| Compound | Space group | System | Functional | Remark | Result | expt. |
|---|---|---|---|---|---|---|
| Be2CdZn2S5 | R3m | +3% (11-20) biaxial strain, out-of-plane dimension fixed | HSE06 hybrid DFT | - | calculated minimum vertical band gap 2.891 eV; strain energy Es 18.60 meV per atom; ⟨σ∥⟩ (tension positive) 4.977 GPa | - |
| ZnY2O4 | Fd-3m | - | r2SCAN meta-GGA | - | total (electronic + ionic) dielectric constant 16.4 | - |
| SrAs2O6 | C2/m | - | DFT (PBEsol) | - | total (electronic + ionic) dielectric constant 25.1 | - |
| RaAuOF | P4/nmm | - | mBJ | doubtful: so small a gap may close between the k-points | calculated band gap 0.05 eV | - |
| Ti2Al3Ag3 | Pm | - | LAK | doubtful: the cells may differ in a second way, such as a distortion that only some of them made, so their differences needn't come from the stated change | average DOS within approximately ±0.4 eV of the Fermi level 0.511 states/eV per atom | - |
| Ni2TaAl3 | Cmmm | constrained to the Ti2TaAl3 lattice | DFT (PBEsol) | - | lowest zone-center optical phonon frequency (negative if imaginary) 44.23 cm⁻¹ | - |
| Pb2H2O2ClBr | P3m1 | - | r2SCAN meta-GGA | - | average electron effective mass 0.55 m_e | - |
| Ba2AlAsO6 | Fm-3m | - | TASK | doubtful | hole effective mass (harmonic mean over directions) 1.085 m_e | - |
| cotunnite-type PbBr2 | Pnma | at 4 GPa | DD-r²SCANH | - | calculated band gap 4.40 eV | PbBr2 (Pnma) at ambient pressure: band gap 4.23 eV (from exciton spectrum) |
| W2Ru2GeSi7 | P4mm | - | r²SCAN+D3(BJ)-ATM | - | volume 13.3 A^3/atom | - |
| TaVTi4Ga2 | I4/mmm | - | r2SCAN meta-GGA | - | lowest zone-center optical phonon frequency (negative if imaginary) 93.10 cm⁻¹ | - |
| Cd3SnSe4 | I-42m | uniaxially strained by -1% along [100] | HSE06 hybrid DFT | - | c-axis length 12.60 angstrom; D_calc 5.140 g/cm³; mean distance to the closest neighbouring atom 2.698 angstrom; smallest first-neighbour distance of tin 2.892 angstrom; maximum distance from Sn to its first-shell neighbors 2.892 angstrom; mean transverse normal strain 0.434 % | - |
| RbAlC2O6 | R-3 | - | SevenNet-0 (machine-learned potential) | - | K0 46 GPa | - |
| hexagonal Ni3In | - | +4.5% (11-20) biaxial strain | PBEsol+DMFT | - | calculated band gap 0.00 eV | unstrained Ni3In (P63/mmc): band gap 0 eV (a metal, no gap) |
| Mo2RuIr5Al4 | I4/mmm | - | r²SCAN+SOC | - | calculated band gap 0.00 eV | - |
| Sc2SiGeO7 | Cm | - | MACE-MPA-0 (machine-learned potential) | doubtful: the cell and its end members may not have kept one structure | ΔH_mix relative to Sc2Si2O7 (C2/m) and Sc2Ge2O7 (C2/m) 3.333 meV per atom | - |
| GeSc2Se4 | R3m | - | r²SCAN+rVV10 | - | lattice constant a 3.810 angstrom; c-axis length 40.94 angstrom; D_calc 4.630 g/cm³; mean distance to the closest neighbouring atom 2.623 angstrom | - |
| BeSe | P42/mnm | -2% uniaxial strain along [001] | DFT (PBEsol) | without LO-TO splitting | highest-frequency Γ mode without LO–TO splitting 581 cm⁻¹ | BeSe (F-43m): highest zone-centre phonon 501 cm⁻¹ (film, Raman scattering) |
| AgTeF6 | Fm-3m | - | r²SCAN+rVV10 | - | average DOS within approximately ±0.2 eV of the Fermi level 0.173 states/eV per atom | - |
| P | Amm2 | +1% biaxial strain in the (001) plane | HSE06+D3(BJ) | - | calculated band gap 1.60 eV | unstrained P (black phosphorus): band gap 0.3 eV (multilayer) |
| CaYbCo4Ge4 | Cmmm | - | rev-vdW-DF2 | - | average DOS within approximately ±0.4 eV of the Fermi level 0.564 states/eV per atom; ΔH_mix relative to YbCo2Ge2 (I4/mmm) and CaCo2Ge2 (I4/mmm) 0.552 meV per atom | - |
| Mg2NiAu | Fm-3m | - | DFT-LDA | - | calculated band gap 0.00 eV | - |
| GaN | - | - | WC | - | volume 11.8 A^3/atom | volume 11.52 Å³/atom (diffraction) |
| MgPtCuTl | F-43m | - | PET-OMAD-S (machine-learned potential) | - | elastic constant C11 106.5 GPa; elastic constant C12 109.8 GPa; elastic constant C44 48.63 GPa | - |
| CrAlSe3 | Cmc2_1 | - | r²SCAN+rVV10 | - | enthalpy of formation -0.92 eV/atom | - |
| LaAuCu4 | F-43m | - | PET-OMat-S (machine-learned potential) | - | enthalpy of formation -0.27 eV/atom | - |
| HfTi5Fe4Ni2 | I4/mmm | - | PET-OMat-S (machine-learned potential) | - | shear sound speed (polycrystalline) 2.701 km s⁻¹; Debye temperature from elastic constants 378.6 K | - |
| CuBC4N4 | P-43m | uniaxially strained by -1.5% along [001] | EV93 | - | calculated minimum vertical band gap 3.340 eV | - |
| Cu3Au-type PtNi3 | - | +1.5% (001) biaxial strain | DFT-LDA | - | average DOS within approximately ±0.2 eV of the Fermi level 1.708 states/eV per atom; mean Fermi velocity ⟨vF⟩ 2.485 10⁵ m/s; spin polarisation in the vicinity of the Fermi level -63.06 %; largest atomic spin magnetic moment 0.712 μB | - |
| HfNb2C2 | Immm | - | MACE-MPA-0 (machine-learned potential) | - | enthalpy of formation -0.68 eV/atom | - |
| Zn2GeSiSbP3 | P1 | - | r2SCAN meta-GGA | - | D_calc 4.350 g/cm³; mean distance to the closest neighbouring atom 2.336 angstrom; lattice constant a 5.563 angstrom; unit cell dimension b 5.603 angstrom; c-axis length 6.705 angstrom; ⟨dNN⟩ (Ge site, 4-fold coordination) 2.415 angstrom | - |
| L21 HfCo2Ga | - | - | DFT (PBEsol) | - | net magnetization 0.25 μB/atom | saturation moment per atom 0.135 μB (L2_1) |